Calculated properties

When a neutral missing germanium atom in a sheet of GeSb₂SeTe₃ (28-atom cell, from the pure elements) is calculated with r2SCAN meta-GGA (remark: doubtful: it includes the strain energy of another functional's geometry), the E_form is 1.1 eV.
We ran BLYP on the (112̄0) surface plane of ordered Ga₀.₅Al₀.₅As in R3m (10.0 Å film) and found that its valence band maximum below the vacuum level is 4.8 eV.
We ran r2SCAN meta-GGA on In₃Ga₂P₃As₂ in Cm (remark: doubtful: it includes the strain energy of another functional's geometry) and found that its E_f is -0.4 eV per atom.
When SnGeHf2O8 in Imm2 is calculated with DFT (PBEsol), the unit cell dimension a is 6.692 Å, the lattice constant b is 6.657 Å, the lattice parameter c is 6.291 Å, the D_calc is 8.014 g/cc, the mean nearest-neighbour (NN) spacing is 1.975 Å and the mean nearest-neighbour (NN) distance of hafnium for a coordination number of 6 is 2.076 Å.
When Ga₆N₂As₃Sb in Cm is calculated with DFT (PBE), the density of states within about 0.4 eV of the Fermi energy is 0.127 states/eV per atom.
We ran DFT (PBEsol) on the (100) surface of HfCoNiSi2 in I-4m2 (3.7 Å film) and found that its surface energy is 2.4 J/m2.
When the (112̄0) surface plane of MgLu in P6̄m2 (6.5 Å film) is calculated with DFT (PBEsol), the computed band gap is 0.0 eV.
We ran DFT (PBEsol) on the (1 1 0) surface plane of ordered Sc₀.₅In₀.₅N in P4/mmm (9.1 Å film) (remark: doubtful: the gap is so narrow that the bands may be crossed or inverted) and found that its computed band gap is 0.1 eV.
We ran DFT-LDA on a neutral missing molybdenum atom in 2H-MoS₂ (24-atom cell, S-rich) (remark: doubtful: it includes the strain energy of another functional's geometry) and found that its E_form is 3.3 eV.
When neutral hydrogen in an interstitial position in NiAs-type NiBi (32-atom cell, Ni-rich) is calculated with DFT (PBEsol), the E_form is 0.4 eV.
We ran PBE+D3(BJ) on a lead-for-silver substitution in chalcopyrite AgInS₂ (1 in 8) (remark: doubtful: it includes the strain energy of another functional's geometry) and found that its ΔE_sub is 0.7 eV.
When Sr₄ZrSn₃O₁₂ in P4/m is calculated with SevenNet-0+D3(BJ) (machine-learned potential), the E_f is -2.6 eV per atom.
When a neutral missing scandium atom in ScCd₃ in P6₃/mmc (24-atom cell) is calculated with r2SCAN meta-GGA, the density of states within about 0.4 eV of the Fermi energy is 0.557 states/eV per atom.
When the (110) surface of FeNi2 in Pmmm (8.1 Å film) is calculated with EAM (force field), the surface energy is 1.7 J/m2.
We ran r2SCAN meta-GGA on neutral argon in an interstitial position in Cd₂SnS₃ in P3̄m1 (24-atom cell, from the pure elements) and found that its E_form is 3.7 eV.
When a neutral N interstitial in AlN in F-43m (32-atom cell, Al-rich) is calculated with PET-OMat-S (machine-learned potential) (remark: doubtful), the E_form is 7.6 eV.
We ran r2SCAN meta-GGA on a (100) film of Pd2PtCo3O6 (about 13 Å thick (on the ordered crystal's own axes), with Se for the outermost O) and found that its density of states within about 0.2 eV of the Fermi energy is 0.224 states/eV per atom.
When the (0 0 1) surface plane of Hf₂TiCN₂ in I4/mmm (20.6 Å film) is calculated with DFT (PBE), the surface energy is 1.0 J/m2.
When the (100) surface of TiMnSi2 in Pmn21 (7.5 Å film) is calculated with DFT (PBEsol), the density of states within about 0.2 eV of the Fermi energy is 0.770 states/eV per atom, the spin polarisation in the vicinity of the Fermi level is -19.73 % and the maximum local spin moment is 1.866 μB.
We ran DFT (PBEsol) on the (1 0 0) surface plane of MnP-type NiSi (5.1 Å film) and found that its mean nearest-neighbour (NN) spacing is 2.263 Å, its extent of the slab's atomic coordinates along the surface normal is 4.183 Å and its smallest interatomic separation is 2.250 Å.
When Si substituting for Ge in B20 CoGe in P213 (1 in 16) is calculated with DFT (PBE), the unit cell dimension a is 4.624 Å, the ⟨d⟩ from the doped site to its 13 NNs is 2.629 Å and the atomic volume change ΔΩ/Ω0 is -0.797 %.
When MgCdZnHgTe₄ in Aem2 is calculated with r2SCANh, the computed band gap is 1.6 eV.
When a neutral missing niobium atom (site 1 of 2) in Hf₃ZrNb₂N₆ in P3m1 (36-atom cell, from the pure elements) is calculated with DFT (PBE), the E_form is 0.5 eV.
When a free-standing 2D crystal of beta-PbO (1 layer) is calculated with revPBE+D3(BJ), the valence band maximum below the vacuum level is 4.6 eV.
In the lab, Nb3Pb (Pm-3n) shows a volume of 18.30 Å³/atom (diffraction). When A15 Nb₃Pb in Pm3̄n is calculated with r2SCAN meta-GGA, the atomic volume is 19 Å^3/atom.
When a neutral Se vacancy (site 1 of 2) in Hf2SSe2Te in P3m1 (24-atom cell) is calculated with RPBE, the density of states within about 0.4 eV of the Fermi energy is 0.313 states/eV per atom.
In experiments on bulk ZnO (wurtzite, P63mc), the band gap is 3.37 eV. When the (101̄0) surface plane of ZnO (8.4 Å film) is calculated with DFT (PBE), the computed Eg (direct) is 1.295 eV.
We ran rev-vdW-DF2 on an iodine-for-selenium substitution (site 4 of 4) in Hf₂ZrSe₄Te₂ in P3m1 (1 in 16) and found that its ΔE_sub is 0.4 eV.
As measured, Zr (Im-3m) has a volume of 23.72 Å³/atom (diffraction). We ran EAM (force field) on omega-Zr in P6/mmm and found that its atomic volume is 23 Å^3/atom.
We ran DFT (PBEsol) on Sn3SiO8 in P2 and found that its D_calc is 6.551 g/cc, its mean nearest-neighbour (NN) spacing is 1.901 Å, its unit cell dimension a is 4.586 Å, its lattice constant b is 5.592 Å, its lattice parameter c is 5.065 Å and its β angle of the conventional unit cell is 91.87 deg.
We ran r2SCAN meta-GGA on KLaFeTaO6 in P4mm (remark: not the ground state) and found that its density of states within about 0.4 eV of the Fermi energy is 0.102 states/eV per atom, its spin polarisation in the vicinity of the Fermi level is -30.41 % and its maximum local spin moment is 3.789 μB.
We ran PET-MAD-S 1.6 (machine-learned potential) on a tin-for-indium substitution (11-fold site) in Pd₂In₃ in P3̄m1 (1 in 18) and found that its ΔE_sub is 0.3 eV.